DFT results

HSE predicts that CsCo2O4 in No. 82 has an energy of formation of -1.21 eV per atom.

GGA-PBE gives lacunar spinel GaNb4S8 a volume of 19.6 Å³ per atom. Experimentally, it has a volume of 19.15 Å³/atom (50 K, diffraction).

HSE gives SbTeBr in No. 156 a calculated band gap of 1.15 eV.

GGA-PBEsol gives KTlAg2Se2 in No. 11 a density of 7.19 g/cm³.

r²SCAN predicts that CsCrSnBi2 in No. 6 has a volume of 38.0 Å³ per atom.

r²SCAN gives FeCoRh3Sn in No. 139 a density of 10.49 g/cm³, an energy above competing phases of 27 meV/atom, a cohesive energy of 5.07 eV/atom and a states at Fermi level of 0.69 per eV per atom.

r²SCAN predicts that sulvanite-type copper tantalum sulfide has an electronic permittivity by r2SCAN of 5.97.

a test of r2SCAN+U+rVV10's magnetic order (no splitting calculated) gives VF2 in Pbca a mean altermagnetic splitting in HSE06 of 0.000 eV.

r²SCAN gives Na2Zn3O4 in C2/m a shear modulus of 37.2 GPa and a Young's modulus of 98 GPa.

r²SCAN gives lead manganite (PbMnO3) in No. 186 a largest atomic moment of 2.40 μB, a magnetisation of 0.00 T and a lead of parallel spins over the best other order of -129 meV per magnetic atom.

r2SCAN+U gives Tl2CuNiCl6 in Cmcm a volume of 23.1 Å³ per atom.

r2SCAN+U gives molybdenum(IV) fluoride (MoF4) in No. 69 an energy of formation of -2.64 eV per atom.

r²SCAN gives HfOS in P4/nmm a density of 9.30 g/cm³, an energy above competing phases of 56 meV/atom and a cohesive energy of 6.80 eV/atom.

r2SCAN+U gives Hg2NiWO6 in No. 146 an energy of formation of -1.12 eV per atom.

r²SCAN predicts that Ta2O3I4 in No. 146 has an energy of formation of -1.69 eV per atom.

r2SCAN+rVV10 predicts that MgAl2Te4 in No. 82 has a volume of 32.2 Å³ per atom.

r²SCAN predicts that RhCdPb in No. 62 has an energy of formation of -0.10 eV per atom.

r2SCAN+rVV10 gives RhSeI in No. 156 a volume of 24.4 Å³ per atom.

GGA-PBE gives Bi2BrCl5 in No. 1 a calculated least direct gap of 3.28 eV.

r2SCAN+rVV10 gives Cs2Na2ZrTe4 in C222 a volume of 42.6 Å³ per atom.

r²SCAN gives PbHgO2F2 in No. 43 a density of 9.22 g/cm³, an energy above competing phases of 114 meV/atom and a cohesive energy of 3.09 eV/atom.

r2SCAN+rVV10 gives thallium hexafluorogermanate (Tl2GeF6) in No. 225 a shear modulus of 7 GPa and a Young's modulus of 20 GPa.

r²SCAN predicts that LiInS2 in Pna21 has a bulk modulus of 40 GPa.

PBE0 gives NaPbLuF6 in No. 143 a calculated least direct gap of 6.95 eV, a calculated band gap with spin-orbit coupling of 6.51 eV, a density of 7.18 g/cm³ and an energy above competing phases of 22 meV/atom.

r²SCAN predicts that LaCoAl4 in No. 51 has a net moment of 0.00 μB per atom.

HSE gives chromium orthoniobate (CrNbO4) in No. 74 a largest atomic moment of 2.45 μB and a magnetisation of 0.00 T.

r²SCAN gives ReFe4Ru7Ga4 in P-43m a largest atomic moment of 3.01 μB, a magnetisation of 0.00 T, a size of the spin polarisation at Fermi level of 0.0 % and a lead of parallel spins over the best other order of -33 meV per magnetic atom.

r2SCAN+D4 predicts that Ir3Se2Br5 in No. 143 has a volume of 24.5 Å³ per atom.

DD-r2SCANH predicts that LiF in P63/mmc has an excess of the least direct gap over the band gap by DD-r2SCANH of 0.00 eV.

r²SCAN gives SOCl3 in P1 a net moment of 0.00 μB per atom.

r²SCAN predicts that Mg2Pd3PtCu2 in No. 119 has a net moment of 0.00 μB per atom.

r2SCAN+D4 predicts that HgCH4 in No. 11 has a net moment of 0.00 μB per atom.